DFT results

Sr2Ir2GaSn (No. 99)
functional: DFT-LDA
volume: 23.2 Å³ per atom

Al5As2Sb3 (No. 160)
functional: WC
mean electron effective mass: 0.10 electron masses

NaAuO2 (No. 12)
functional: r2SCAN0
theoretical band gap: 4.01 eV

Al4BP5 (No. 160)
functional: r2SCAN meta-GGA
remark: without LO-TO splitting
highest zone-center phonon frequency: 711 cm⁻¹

Ti6PtPd (Pm-3)
functional: DFT (PBEsol)
Poisson's ratio (Hill average): 0.343
longitudinal speed of sound in a polycrystal: 5.472 km/s
transverse speed of sound in a polycrystal: 2.674 km/s
elastic Debye temperature: 358.5 K

Li2ZnCl2Br2 (Cmmm)
functional: HSE06 hybrid DFT
mean electron effective mass: 0.53 electron masses

ZnCdSSe (No. 26)
functional: evGW0@r2SCAN
theoretical band gap: 2.54 eV
measured: Cd0.5Zn0.5S0.5Se0.5 (wurtzite, P63mc): band gap 2.43 eV (film, 300 K, optical transmission)

HgSnAs2 (No. 122)
functional: PBEsol+SOC
remark: doubtful: it includes the strain energy of another functional's geometry
formation energy: -0.01 eV per atom

MgNiTh2N4 (No. 25)
functional: rev-vdW-DF2
remark: doubtful: it includes the strain energy of another functional's geometry
formation energy: -1.07 eV per atom

Ga3AlN2As2 (No. 160)
functional: HSE06 hybrid DFT
theoretical band gap: 0.00 eV

In2AlBP4 (No. 38)
functional: DFT-LDA
theoretical band gap: 0.28 eV

NiCuIn4 (No. 123)
functional: HSE06 hybrid DFT
lowest optical phonon at the zone centre (negative if imaginary): 70.67 cm⁻¹